Computed values

When Cu4TiS4 (space group I-42m) is calculated with DFT (r2SCAN), the formation energy is -0.64 eV/atom.
When CsAuCd (space group Imm2) is calculated with r2SCANh, the formation energy is -0.15 eV/atom.
We ran DFT (r2SCAN) on Fe₈Co₇Cu (space group Pm3̄m) and found that its formation energy is -0.16 eV/atom.
We ran vdW-DF-cx on LuHO (space group P4/nmm) and found that its formation energy is -2.36 eV/atom.
When MgMn₂Ga₂Ge (space group P4/nmm) is calculated with r2SCAN+rVV10, the formation energy is -0.22 eV/atom.
When Na₃LaBr₆ (space group R3) is calculated with r2SCAN+rVV10, the formation energy is -1.95 eV/atom.
We ran DFT (r2SCAN) on CsTbS2 (space group C2/c) and found that its formation energy is -1.90 eV/atom.
We ran HSEsol on K₆HgS₄ (space group P6₃mc) and found that its formation energy is -1.09 eV/atom.
We ran DFT (r2SCAN) on HfTa₂W₂C₅ (space group R3̄m) (non-spin-polarized) and found that its formation energy is -0.39 eV/atom.
We ran DFT (r2SCAN) on CsGdPt₆Be₂ (space group P6/mmm) and found that its formation energy is -0.69 eV/atom.
We ran r2SCAN+rVV10 on Ca₅Ga₂As₆ (space group Pbam) and found that its formation energy is -1.14 eV/atom.
When CdInGaTe₄ (space group I4̄) is calculated with hybrid DFT (HSE06), the formation energy is -0.50 eV/atom.
When Y₃Cu₂BeAl₃ (space group P6̄2m) is calculated with DFT (r2SCAN), the formation energy is -0.43 eV/atom.
When Li₄Co₅O₁₀ (space group C2/m) is calculated with DFT (r2SCAN), the formation energy is -1.66 eV/atom.
When TaMn₄As₄F (space group I4̄) is calculated with r2SCAN+rVV10, the formation energy is -0.49 eV/atom.
We ran r2SCAN+U on FeAuF₆ (space group Fm3̄m) and found that its formation energy is -1.79 eV/atom.
We ran hybrid DFT (HSE06) on NaLiCoS₂ (space group P3m1) and found that its formation energy is -1.16 eV/atom.
We ran r2SCAN+U on LiMnSbO₄ (space group P4/nmm) and found that its formation energy is -1.84 eV/atom.
When Ti3MnPt2Si3 (space group Amm2) is calculated with DFT (r2SCAN), the formation energy is -0.91 eV/atom.
When Rb₂GeBr₄ (space group I4/mmm) is calculated with DFT (r2SCAN), the formation energy is -1.40 eV/atom.
Experiment gives RbI (Fm-3m) a formation enthalpy of -330 kJ/mol (298 K, thermochemical table). When RbI (space group P6₃/mmc) is calculated with DFT (r2SCAN), the formation energy is -1.66 eV/atom.
Measurements on Fe2O3 (trigonal, R-3c) find a formation enthalpy of -822.2 kJ/mol, or -1.704 eV/atom (293 K). When Fe₂O₃ (space group Cc) is calculated with r2SCAN+U, the formation energy is -1.63 eV/atom.
When Ca2N (space group R-3m) is calculated with DFT (r2SCAN), the formation energy is -0.90 eV/atom.
We ran DFT-PBE on LaCrSe₃ (space group Pnma) and found that its formation energy is -1.29 eV/atom.
We ran DFT (r2SCAN) on Eu(OCN)₂ (space group Fdd2) and found that its formation energy is -1.21 eV/atom.
When LaAcAl₂O₆ (space group I4/mmm) is calculated with DFT (r2SCAN), the formation energy is -3.60 eV/atom.
We ran r2SCAN+U on Li₅CuFe₂O₈ (space group P2) and found that its formation energy is -1.70 eV/atom.
When ZrCoZnGa₄ (space group P4/mmm) (non-spin-polarized) is calculated with DFT (r2SCAN), the formation energy is -0.43 eV/atom.
We ran DFT (r2SCAN) on ScReZn (space group Cmcm) and found that its formation energy is -0.29 eV/atom.
When ZrAu₂Zn (space group Fm3̄m) is calculated with DFT-PBE, the formation energy is -0.49 eV/atom.
We ran DFT (r2SCAN) on Cs₂HgTcBr₆ (space group Fm3̄m) and found that its formation energy is -1.17 eV/atom.
When MgCoZn (space group Imma) is calculated with DFT (r2SCAN), the formation energy is -0.09 eV/atom.